Task: estimate the TPSS result for Ge<sub>2</sub>Bi<sub>2</sub>Se<sub>2</sub>Te<sub>3</sub> (space group Cm).
Answer: calculated E<sub>g</sub> (direct) 0.408 eV

Q: What does HSE06@PBE give for ordered GaP<sub>0.5</sub>As<sub>0.5</sub> (space group P3m1) (ε<sub>biax</sub> = -1% in the (10-10) plane)?
A: The calculated E<sub>g</sub> (direct) is 1.527 eV.
When GaP0.5As0.5 (alloy, F-43m) is measured, the smallest direct gap is 2.04 eV (polycrystal, 1e+17 carriers per cm³, 300 K, electroreflectance).

Task: estimate the HSE06@PBE result for ordered Cs<sub>0.5</sub>K<sub>0.5</sub>F (space group P4/mmm) (at the lattice parameters of CsRbF<sub>2</sub>).
Answer: calculated E<sub>g</sub> (direct) 7.117 eV

Task: estimate the HSE result for AlN (space group F-43m) (ε<sub>biax</sub> = +1.6% in the (001) plane).
Answer: calculated E<sub>g</sub> (direct) 5.272 eV
In experiments on AlN (F-43m), the smallest direct gap is 5.93 eV (film, spectroscopic ellipsometry).

Q: What does HSE06@PBE give for t-ZrO<sub>2</sub> (-1.5% uniaxial strain parallel to [001])?
A: The calculated E<sub>g</sub> (direct) is 6.034 eV.
As measured, ZrO2 (tetragonal, P42/nmc) has a smallest direct gap of 5.87 eV (film, nanostructure, 5 nm layers in Al2O3 nanolaminate, Al2O3 absorption subtracted, optical transmission and reflection).

Q: What does LDA give for GaIn<sub>2</sub>P<sub>3</sub> (space group Imm2) (sheared by +6.75% between the [010] and [001] axes)?
A: The calculated E<sub>g</sub> (direct) is 0.537 eV.

Q: What does HSE06@PBE give for a sheet of W2MoTe2SSe3 (+1.5% biaxial strain in its plane)?
A: The calculated E<sub>g</sub> (direct) is 1.725 eV.

Task: estimate the GW (G0W0 from PBE) result for ordered RuGe<sub>0.75</sub>Si<sub>0.25</sub> (space group R3) (remark: doubtful: the step to a band edge, which was taken from another method's bands, may not hold here).
Answer: calculated E<sub>g</sub> (direct) 0.388 eV